Compound & Symmetry & System & lab value & Theory & Remark & Result \\
\hline
Pt2Ni2Cd3Sn3 & Pm & - & - & AM05 & - & calculated energy gap 0.00 eV \\
VOCl & Pmmn & two-dimensional structure, 2 layers & - & PBE+D3(BJ) & - & cleaving energy 0.27 J m⁻² \\
Ta$_2$As$_3$P & Cm & neutral N interstitial, 36-atom cell & - & GGA-PBEsol & - & maximum host-atom displacement 0.391 Å \\
Cd2STe & Pmn21 & - & - & PET-OMAD-S (machine-learned potential) & - & bulk elastic modulus 48 GPa \\
HfTiIr$_2$Si$_4$ & Pm & - & - & r²SCAN & - & density of states within about 0.4 eV of the Fermi energy 0.461 states/eV per atom \\
Mg3ZnS4 & Cmmm & - & - & mBJ & doubtful & hole conductivity effective mass (directional harmonic mean) 0.882 m_e \\
GaAlNAs & R3m & - & - & PBE+D3 & - & density of states within about 0.4 eV of the Fermi energy 0.156 states/eV per atom \\
Ta2NbSi6 & C222 & (001) surface, 19.7 Å film & - & GGA-PBEsol & - & density of states within about 0.2 eV of the Fermi energy 0.566 states/eV per atom \\
TaWMo(100) surface & Fmm2 & 7.9 Å film & - & LDA & - & density of states within about 0.2 eV of the Fermi energy 0.954 states/eV per atom \\
Ga2AlAs3 & Imm2 & neutral Ga vacancy, 30-atom cell, from the pure elements & - & PET-OMAD-S (machine-learned potential) & - & E$_{form}$ 3.27 eV \\
rhombohedral AgSbTe$_2$(11$\bar{2}$0) surface & - & 6.4 Å film & - & GGA-PBEsol & - & density of states within about 0.2 eV of the Fermi energy 0.442 states/eV per atom \\
SnWS$_2$TeSe & P3m1 & neutral missing Se atom, 24-atom cell & - & rVV10 & - & average outward breathing displacement of the defect's nearest neighbours 0.070 Å; maximum host-atom displacement 0.425 Å \\
SC16 GaAs(110) surface & Pa$\bar{3}$ & 4.9 Å film & GaAs (zinc-blende, F-43m): surface energy 0.86 J/m² ((110) face) & r²SCAN & doubtful: it includes the strain energy of another functional's geometry & surface energy γ 0.64 J m⁻² \\
Bi$_4$Sb$_2$Te$_5$Se & P3m1 & neutral antisite Sb on the Bi sublattice (site 3 of 4), 36-atom cell & - & PBE+D3(BJ) & - & average outward breathing displacement of the defect's nearest neighbours -0.048 Å; maximum host-atom displacement 0.072 Å \\
B20 CrSi(001) surface & - & 9.1 Å film & CrSi (P213): work function 3.47 eV (298 K) & GGA-PBE & doubtful & work function Φ 4.35 eV \\
B2 ZrRu & Pm-3m & (110) surface, 4.6 Å film & - & r²SCAN & - & density of states within about 0.2 eV of the Fermi energy 0.625 states/eV per atom \\
rocksalt HfN & - & neutral missing Hf atom, 32-atom cell, N-rich & - & r²SCAN & doubtful & E$_{form}$ -2.34 eV \\
CuAu-type NaBi & - & Zr-for-Na substitution, 1 in 16 & - & r²SCAN & doubtful & substitutional energy 0.15 eV \\
WMoC & P3m1 & neutral missing Mo atom, 27-atom cell, from the pure elements & - & GGA-PBEsol & - & E$_{form}$ 2.78 eV \\
high quartz (SiO$_2$) & - & - & volume 13.23 Å³/atom (diffraction) & GGA-PBEsol & - & average volume per atom 13.9 Å³ per atom \\
W2SSe3 & P-6m2 & I substituting for Se (site 3 of 3), 1 in 18 & - & SevenNet-0+D3(BJ) (machine-learned potential) & - & substitutional energy 0.75 eV \\
HfNbC$_2$(11$\bar{2}$0) surface & R$\bar{3}$m & 4.8 Å film & - & GGA-PBE & - & mean nearest-neighbour distance 2.198 Å; separation of the film's two opposite outermost atomic planes 3.193 Å; shortest interatomic contact 2.164 Å \\
SnGe$_7$ & I$\bar{4}$2m & neutral antisite Sn on the Ge sublattice (site 2 of 3), 32-atom cell & - & HSEsol & - & calculated highest occupied to lowest unoccupied eigenvalue gap 0.071 eV \\
Al2InGaO6 & R3 & - & - & MS2 & doubtful: it includes the strain energy of another functional's geometry & energy of mixing ΔE$_{mix}$ (reference states: AlInO$_3$ and AlGaO$_3$, both in space group R3c) 12.22 meV atom⁻¹ \\